Calculations on a two-dimensional (2D) nanosheet of PbSnSe3 (No. 156) (layer count 1) with rev-vdW-DF2 yield a mean distance to the nearest neighbour of 2.792 Å, a height between the outermost atoms of 7.247 Å and a lattice constant a of 3.994 Å.
With DFT-PBEsol, we obtain for cubic perovskite SrZrO3 a volume of 14.1 Å³ per atom. In the lab, SrZrO3 (Pnma) shows a volume of 13.79 Å³/atom (diffraction).
With MACE-MPA-0 (machine-learned potential), we obtain for HfZrO4(100) surface (No. 4) (15.3 Å thick film) a surface energy of 1.39 J/m².
Calculations on Ga3Al2Sb5(11-20) surface (No. 160) (6.6 Å thick film) with DFT-PBE yield an ionization energy of 4.71 eV.
With DFT-PBE, we obtain for LaSH (No. 129) a bulk modulus of 73 GPa.
Calculations on Ca substituting for La (next to 7 Br and 2 Cl) in LaBr2Cl (Pm) (25% Ca) with PBEsol0 yield a theoretical widest gap near the Fermi level of 4.327 eV, a theoretical gap between filled and empty levels of 1.068 eV, a net spin moment of the cell of 1 μB and a largest spin moment on one atom of 0.425 μB.
Calculations on Tl2AlInSe4 (No. 121) with PET-OMat-S (machine-learned potential) yield a formation energy of -0.65 eV per atom.
With LDA (VWN), we obtain for the (10-10) surface of W2Ta (P-3m1) (15.8 Å film) (remark: doubtful: it includes the strain energy of another functional's geometry) a surface energy of 3.77 J/m².
With DFT (LDA), we obtain for the neutral point defect V_{O} (3-fold site) in monoclinic ZrO2 (24-atom supercell, Zr-rich conditions) (remark: doubtful: it includes the strain energy of another functional's geometry) a formation energy of 1.08 eV.
Calculations on the point defect Li_{Zn} (site 2 of 5) in HgZn5SeTe5 (No. 156) (substituted fraction x = 1/15) with SevenNet-l3i5 (machine-learned potential) yield a substitution energy of -0.93 eV.
With DFT-PBEsol, we obtain for YFe2Si2(100) surface (No. 139) (7.8 Å thick film) (remark: doubtful) a work function of 4.45 eV.
With DFT-PBE, we obtain for Ni2GeSi(010) surface (No. 11) (3.4 Å thick film) a surface energy of 1.37 J/m².
Calculations on Au substituting for Pd in PdSe2 (Pa-3) (1 in 8) with DFT-PBE yield a lattice constant a of 6.302 Å, a mean distance from the doped site to its 6 nearest neighbours of 2.741 Å and a change in volume per atom of 1.654 %.
Calculations on the point defect Ge_{P} in RbPb2PBr2 (No. 187) (substituted fraction x = 1/4) with DFT (r2SCAN) (remark: doubtful: the moment doesn't fit the electron count, so bands are partly filled on this k-mesh) yield a net spin moment of the cell of 0.557 μB and a largest spin moment on one atom of 0.072 μB.
With optB88-vdW, we obtain for GaS (P63mc) (remark: doubtful: it includes the strain energy of another functional's geometry) a formation energy of -0.78 eV per atom. Experimentally, GaS (P63/mmc) has a formation enthalpy of -50 kcal/mol (298 K).
Calculations on a neutral Ge vacancy in A15 Nb3Ge (Pm-3n) (32-atom cell) with DFT (r2SCAN) (remark: doubtful: the average over energy may be far from the value at the Fermi level itself, and can even change the other way) yield a density of states within about 0.4 eV of the Fermi level of 1.038 states/eV per atom.
Calculations on B3 AlP(110) surface (17.4 Å thick film) with hybrid DFT (HSE06) yield an electron affinity of 4.28 eV.
Calculations on rock-salt PbTe(001) surface (No. 225) (9.7 Å thick film) with DFT-PBEsol yield an ionization energy of 4.54 eV. In experiments on PbTe (Fm-3m), the ionisation energy is 5 eV (sum of gap and electron affinity).
With DFT (LDA), we obtain for ScTaO4 (Pc) an electron effective mass of 1.22 electron masses.
Calculations on Ba2N(11-20) surface (No. 166) (3.9 Å thick film) with DFT-PBEsol yield a density of states within about 0.2 eV of the Fermi level of 0.466 states/eV per atom.
With rVV10, we obtain for a sheet of Hf2ZrS2Se4 (Cm) (1 layer) a theoretical smallest direct gap of 1.411 eV.
With DFT-PBE, we obtain for LaPtGe(110) surface (No. 109) (4.6 Å thick film) a density of states within about 0.2 eV of the Fermi level of 0.570 states/eV per atom.
Calculations on BaAl2Si2O8 (No. 147) with HSE06@PBE yield a theoretical widest gap near the Fermi level of 6.733 eV and a theoretical gap between filled and empty levels of 6.733 eV.
Calculations on 1T-TiSe2 with DFT (LDA) yield a density of states within about 0.2 eV of the Fermi level of 0.328 states/eV per atom and a mean Fermi velocity of 4.251 10⁵ m/s.